Calculated properties

Formula  Symmetry  System  Functional  Remark  net spin moment [μ_B/atom]  measured
(11-20) trigonal CdNiO₂ surface  No. 156  6.5 Å film  LDA  -  0.48  -
(100) tetragonal Mn₂Sb surface  No. 129  5.8 Å film  PBEsol  not the ground state  1.78  -
CrMnTe2  R3m  (11-20) surface, 4.4 Å film  PBEsol  -  2.25  -
tetragonal CsFe₂As₂  No. 139  -  LDA  -  0.32  -
Ni3Fe  I4/mmm  (100) surface, 7.1 Å film  PBE  -  1.24  -
rhombohedral CrCl₃  No. 148  2D form, 1 layer  r²SCAN+rVV10  -  0.75  -
orthorhombic FeCoNi  No. 44  -  PBEsol  -  1.58  Fe0.333Co0.333Ni0.333 (alloy, Fm-3m): saturation moment per atom = 1.702 μB (5 K, SQUID magnetometry)
NiCu  P4/nmm  -  PBE  -  0.20  -
(100) monoclinic PdNi surface  No. 12  17.1 Å film  LDA  -  0.54  -
dhcp Co  -  -  PBE  -  1.62  Co (phase not stated): saturation moment per atom = 1.72 μB (saturation moment)
NbMn  -  (010) film, about 11 Å thick ({110} on the underlying cubic axes)  PBEsol  -  0.36  -
(001) beta-MnO₂ surface  -  7.1 Å film  PBEsol  not the ground state  0.83  -
MgFeO2  R-3m  (11-20) surface, 7.4 Å film  PBEsol  -  1.00  -
TiNbN2  P-6m2  -  PBEsol  -  0.00  -
(110) orthorhombic CoPd₂Ni surface  No. 25  4.3 Å film  PBEsol  -  0.81  -
(11-20) trigonal CoNiCu surface  No. 156  3.8 Å film  PBE  -  0.86  -